Calculated properties

Task: estimate the HLE17 result for Ti<sub>3</sub>Pt<sub>3</sub>Ge<sub>2</sub>Si (space group Imm2) (biaxially strained by +1.6% in the (001) plane).
Answer: reciprocal of the direction-averaged inverse hole effective mass 0.850 m_0

Q: What does PET-OMAD-S+D3(BJ) (machine-learned potential) give for AlAsSiS (space group P3m1) (remark: doubtful: it relaxed to a cell whose proportions differ from the given one's by over 8%)?
A: The Voigt–Reuss–Hill shear modulus is 25.08 GPa, the modulus of elasticity (Hill average) is 62.38 GPa, the elastic stiffness constant C<sub>11</sub> is 122.8 GPa, the elastic stiffness constant C<sub>12</sub> is 27.17 GPa, the elastic stiffness constant C<sub>13</sub> is 20.66 GPa and the elastic stiffness constant C<sub>33</sub> is 38.88 GPa.

Q: What does revM06 give for Bi2Se3 (space group P31c) (-1% biaxial strain in the (10-10) plane)?
A: The calculated direct band gap is 2.460 eV.
In the lab, unstrained Bi2Se3 (trigonal layered, R-3m) shows a band gap of 0.2 eV (optical measurement).

Task: estimate the r²SCAN+D3(BJ) result for ReSSe (space group Cm).
Answer: average DOS within approximately ±0.2 eV of the Fermi level 0.247 states/eV per atom

Task: estimate the DFT-LDA result for the Co-Ga compound Co<sub>7</sub>Ga<sub>3</sub> (space group C2/m).
Answer: average DOS within approximately ±0.2 eV of the Fermi level 1.135 states/eV per atom, electron spin polarization in an energy window around E<sub>F</sub> -52.62 % and maximum spin magnetic moment on a single atom 1.518 μB

Q: What does MACE-MPA-0 (machine-learned potential) give for HfNiSiAs (space group P4/nmm) (remark: without LO-TO splitting)?
A: The maximum zone-center phonon frequency (no LO-TO splitting) is 260 cm^-1.

Q: What does MACE-MPA-0 (machine-learned potential) give for CsRhS<sub>2</sub> (cesium rhodium sulfide) (space group R3m)?
A: The lowest optical-branch frequency at the BZ center (negative for an imaginary mode) is 60.98 cm^-1.

Task: estimate the r²SCAN result for Pb<sub>3</sub>CdSe<sub>4</sub> (lead cadmium selenide) (space group P4/mmm) (chemically ordered, P4mm).
Answer: cell volume per atom 28 Å^3/atom

Q: What does r²SCAN-L give for NiGe<sub>2</sub> (nickel digermanide) (space group C2/m)?
A: The calculated bandgap energy is 0.0 eV.

Task: estimate the RPA@PBEsol result for Zr<sub>2</sub>CoN<sub>2</sub> (zirconium cobalt nitride) (space group I4/mmm) (remark: doubtful: it includes the strain energy of another functional's geometry).
Answer: E<sub>f</sub> -1.4 eV atom⁻¹

Task: estimate the HSE result for Ni2In-type strontium difluoride (pressurized to 12 GPa).
Answer: unit-cell parameter a 4.040 Å, lattice parameter c 5.316 Å, density ρ 5.553 g/cm3, average nearest-neighbor distance 2.441 Å, minimum first-shell coordination distance d<sub>min</sub> of Sr 2.332 Å and longest center-to-vertex distance in the Sr coordination polyhedron 2.332 Å
In experiments on SrF2 (fluorite, Fm-3m) at ambient pressure, the density is 4.24 g/cm³.

Task: estimate the PET-OMAD-S (machine-learned potential) result for the Mg-Y-Sn compound Mg<sub>3</sub>Y<sub>4</sub>Sn (space group R-3m) (uniaxial strain ∥ [11-20]: -1.6%).
Answer: strain energy 0.970 meV/atom and σ (uniaxial, tension positive) -0.732 GPa

Q: What does GGA-PBEsol give for the La-Ag-Cd compound LaAg<sub>2</sub>Cd<sub>2</sub> (space group I4/mmm)?
A: The average DOS within approximately ±0.2 eV of the Fermi level is 0.701 states/eV per atom.

Task: estimate the r²SCAN+D3(BJ) result for C12H10CuN12 (space group P-1) (-1.5% biaxial strain in the (001) plane).
Answer: cell volume per atom 10 Å^3/atom
Experimentally, unstrained C12H10CuN12 (P-1) has a volume of 10.92 Å³/atom (293 K, diffraction).

Task: estimate the DFT-LDA result for Ga<sub>4</sub>Sb<sub>3</sub>N (space group Pm-3m).
Answer: cell volume per atom 20 Å^3/atom

Q: What does SevenNet-l3i5 (machine-learned potential) give for TlPbGeO3F (space group P-6m2)?
A: The cell volume per atom is 21 Å^3/atom.